Computed values

compound  symmetry  case  method  remark  highest Γ-point phonon frequency [1/cm]  measured
PbAg$_{2}$Se$_{2}$  No. 164  -  PET-OMAD-S (machine-learned potential)  without LO-TO splitting  168  -
CrTiWN3  P3m1  -  r2SCAN  without LO-TO splitting  648  -
InGaB$_{2}$As$_{4}$  No. 38  -  r2SCAN  without LO-TO splitting  601  -
YCuP  No. 187  -  HSE06  without LO-TO splitting  346  -
Rb2NaCaF6  Fm-3m  at 3 GPa  HISS  without LO-TO splitting  441  -
ScInAl$_{2}$N$_{4}$  No. 115  under an applied pressure of 7.5 GPa  r2SCAN  without LO-TO splitting  790  -
TiNbCoSi2  I-4m2  at 2.5 GPa  PBEsol  without LO-TO splitting  566  -
PtNi$_{2}$Si$_{4}$  No. 166  under an applied pressure of 6 GPa  r2SCAN  without LO-TO splitting  408  -
layered perovskite Sr$_{2}$TiO$_{4}$  -  +1% (110) biaxial strain  r2SCAN  without LO-TO splitting  552  unstrained Sr2TiO4 (I4/mmm): highest zone-centre phonon = 578 cm⁻¹ (powder, Raman)
NbMoRuC  No. 187  -  PET-OMAD-S (machine-learned potential)  without LO-TO splitting  671  -
NaHSe  No. 11  -  r²SCAN+D3(BJ)  without LO-TO splitting  2344  -
CsIrSe2  P-3m1  on the lattice of CsIrS2  PBEsol  without LO-TO splitting  250  -
CsKHgSe$_{2}$  No. 119  -  PET-OMat-S+D3(BJ) (machine-learned potential)  without LO-TO splitting  223  -
SnSb4Se7  P-3m1  -  r²SCAN+rVV10  without LO-TO splitting  206  -
Mg4STe3  Cm  -  r2SCAN  without LO-TO splitting  326  -
Zr$_{3}$HfZn$_{4}$  No. 123  -  MACE-MPA-0 (machine-learned potential)  without LO-TO splitting  184  -
GaAl$_{4}$N$_{2}$P$_{3}$  No. 119  -0.8% (001) biaxial strain  PET-OMat-S (machine-learned potential)  without LO-TO splitting  584  -
Ba$_{2}$Au  No. 164  +3% [11$\bar{2}$0]/[0001] shear strain  HSE06  without LO-TO splitting  82  -
Ti$_{3}$ReNi$_{2}$  No. 123  -3% uniaxial strain parallel to [100]  PBEsol  without LO-TO splitting  295  -
In$_{2}$AlPSb$_{2}$  No. 8  under an applied pressure of 2 GPa  r2SCAN  without LO-TO splitting  425  -
ReFe2In  Fm-3m  on the lattice of MnFe2In  PBEsol  without LO-TO splitting  253  -
SrSc$_{2}$O$_{4}$  No. 40  -  PBEsol  without LO-TO splitting  728  -
MgCdZn$_{2}$S$_{4}$  No. 156  -  PBEsol  without LO-TO splitting  377  -
SiCl$_{3}$  No. 148  under an applied pressure of 6 GPa  LDA  without LO-TO splitting  658  -
Sr$_{3}$MgO  No. 221  -  PBEsol  without LO-TO splitting  196  -
Hf$_{2}$MoN  No. 71  -  PBEsol  without LO-TO splitting  730  -
BeAu$_{2}$Br$_{4}$  No. 121  -  PBEsol  without LO-TO splitting  479  -
SrInO6I  P312  on the lattice of RaInO6I  B3LYP  without LO-TO splitting  644  -
Ge$_{3}$Sn$_{2}$Se$_{4}$Te  No. 160  -  PET-OMAD-S (machine-learned potential)  without LO-TO splitting  184  -
L12 FePt3  Pm-3m  +0.8% biaxial strain in the (001) plane  PBEsol  not the ground state; without LO-TO splitting  193  -
AgHg$_{2}$BSe$_{4}$  No. 82  -  MACE-MPA-0 (machine-learned potential)  without LO-TO splitting  480  -
SrPbS2O8  P-3m1  -  PBEsol  without LO-TO splitting  1170  -